LiSbS₂ [C2/c]; PET-OMat-S (machine-learned potential); mean atomic volume: 21.6 A^3/atom
BiSbSeTe₂ [R3m], freestanding sheet, 2 layers; PBE+D3(BJ) (remark: doubtful); CBM depth below vacuum: 4.44 eV
boron nitride (BN) [P-6m2]; rVV10; compression modulus: 136 GPa; vs experiment: BN (zincblende, F-43m): bulk modulus = 387 GPa (X-ray diffraction under pressure)
HgLi3 [Fm-3m], (110) surface, 9.2 Å film; PET-OMAD-S (machine-learned potential); surface energy σ: 0.55 J/m^2
C54 TiSi2 [Fddd], neutral Si vacancy, under +2.4% of biaxial strain in the (001) plane, 36-atom cell, Si-rich; r2SCAN (remark: doubtful: it includes the strain energy of another functional's geometry); formation energy: 2.37 eV
In₂GaP₂As [P3m1], Hg_{In} (site 4 of 4), 1 in 12; PBEsol; a-axis length: 4.074 Å; c-axis length: 20.36 Å; mean dopant–neighbour distance over the 4 closest atoms: 2.522 Å; relative change in mean atomic volume: -0.356 %
Mo₂WC₃ [R32]; optB86b-vdW; mean atomic volume: 10.4 A^3/atom
platinum(IV) sulfide (PtS₂) [P-3m1], freestanding sheet, 3 layers; r2SCAN (remark: doubtful: it includes the strain energy of another functional's geometry); energy of cleavage: -0.12 J/m^2
ordered Mg₀.₇₅Zn₀.₂₅O [P4/mmm], (110) facet, 10.6 Å film; PBEsol; nearest-neighbor distance averaged over all atoms: 2.098 Å; separation of the film's two opposite outermost atomic planes: 8.617 Å; minimum atomic pair distance r_min: 2.077 Å
InAl2As3 [Imm2], (010) surface, 12.4 Å film; PBE; nearest-neighbor distance averaged over all atoms: 2.495 Å; separation of the film's two opposite outermost atomic planes: 11.09 Å; minimum atomic pair distance r_min: 2.446 Å
ordered Cd₀.₂₅Hg₀.₂₅Zn₀.₅Se₀.₇₅S₀.₂₅ [Pm]; PBEsol; compression modulus: 58 GPa
Cs₂AgInBr₂Cl₄ [I4/mmm]; PBE+D3(BJ) (remark: doubtful: the cell and its end members may not have kept one structure); enthalpy of mixing ΔH_mix from the Fm-3m end members Cs₂AgInBr₆ and Cs₂AgInCl₆: 5.386 meV per atom
Bi₆TeS₅Se₃, freestanding sheet; PBE; VBM depth below vacuum: 5.99 eV
NbMoSe₄, freestanding sheet; PBEsol; electron work function: 5.54 eV
NbS2 [P63/mmc], sheet, 5 layers; PBE+D3(BJ); electronic DOS in a window of about ±0.2 eV centered on the Fermi energy: 0.848 states/eV per atom
rhombohedral bismuth [R-3m], (0001) facet, 7.8 Å film; r2SCAN; surface energy σ: 0.17 J/m^2; vs experiment: Bi (phase not stated): mean surface energy = 0.5 J/m² (513 K)
greenockite (cadmium sulphide), (10-10) facet, 7.1 Å film; HSE06@PBE; computed electronic band gap: 2.52 eV; vs experiment: bulk CdS (P63mc): band gap = 2.5 eV
Ta₃Ti [Cmmm]; PBE; electronic DOS in a window of about ±0.2 eV centered on the Fermi energy: 1.667 states/eV per atom; mean Fermi velocity ⟨vF⟩: 3.325 10⁵ m/s
NbWSe₄ [Pmma]; PBE+D3(BJ); a-axis length: 12.61 Å; lattice constant b: 3.351 Å; c-axis length: 5.804 Å
Cu₃Se₂ [P-42₁m], (100) facet, 6.2 Å film; vdW-DF2 (remark: doubtful: it includes the strain energy of another functional's geometry); surface energy σ: 0.79 J/m^2
Sc2AlN3 [Immm], (001) surface, 18.3 Å film; LDA; VBM depth below vacuum: 3.67 eV
In₃PSb₂ [Imm2], (010) facet, 20.1 Å film; LDA; CBM depth below vacuum: 4.56 eV
lithium cuprate (Li₂CuO₂) [Immm], (010) facet, 5.5 Å film; PBE; computed electronic band gap: 0.00 eV
HfTi₂N₃ [I4/mmm]; PBE; ΔHf: -1.72 eV per atom
β-brass (CuZn), In_{Zn}, 1 in 16; PBE; substitution energy: 0.54 eV
ordered WS₀.₅Se₀.₅Te [P3m1]; r2SCAN; computed width of the largest electronic gap close to EF: 0.586 eV; computed energy separation between the highest filled and lowest empty states: 0.586 eV
ordered In₀.₅Ga₀.₅S [P-6m2], V_{Ga} (q = 0), 32-atom cell; LDA (remark: doubtful); total magnetic moment per cell: 0.035 μ_B; largest on-site spin moment: 0.003 μ_B
Ba2N [R-3m], (11-20) surface, 7.9 Å film; PBEsol; nearest-neighbor distance averaged over all atoms: 2.500 Å; separation of the film's two opposite outermost atomic planes: 6.362 Å; minimum atomic pair distance r_min: 2.485 Å
W3MoS6Se2 [P3m1], neutral W vacancy (site 2 of 3), 36-atom cell; GFN1-xTB (tight binding); computed energy separation between the highest filled and lowest empty states: 0.000 eV
ordered Ge₀.₈₇₅Si₀.₁₂₅ [P3m1], V_{Si} (q = 0), 32-atom cell, Ge-rich; r2SCAN (remark: doubtful: it includes the strain energy of another functional's geometry); formation energy: 2.73 eV
VTaTe₄ [P2/m], freestanding sheet, 1 layer; PBE+D3(BJ); electron work function: 4.47 eV
copper indium oxide (CuInO₂) [R3m], (11-20) facet, 5.2 Å film; PBEsol; VBM depth below vacuum: 4.61 eV